Simulation summary

LDA predicts that ordered PbMo0.5W0.5O4 (#82) has a volume of 14 Å³ per atom.
PBEsol gives Pb2SnSeTe2 (#164) a volume of 31 Å³ per atom.
PBE gives RuFe2Ni (P4/mmm) a volume of 12 Å³ per atom.
MACE-MPA-0+D3(BJ) (machine-learned potential) predicts that MnBi2Te4 (R-3m) has a volume of 31 Å³ per atom. Measurements on it find a volume of 31.69 Å³/atom (diffraction).
Stillinger-Weber (force field) predicts that CdZnSe2 (R3m) has a volume of 25 Å³ per atom.
LDA predicts that ReO3-type WO3 has a volume of 13 Å³ per atom. In experiments on WO3 (P21/c), the volume is 13.22 Å³/atom (diffraction).
PBEsol predicts that ordered Sn0.75Ge0.25Se (#160) has a volume of 26 Å³ per atom.
PBEsol gives ordered In0.5Ga0.5P (#156) a volume of 23 Å³ per atom.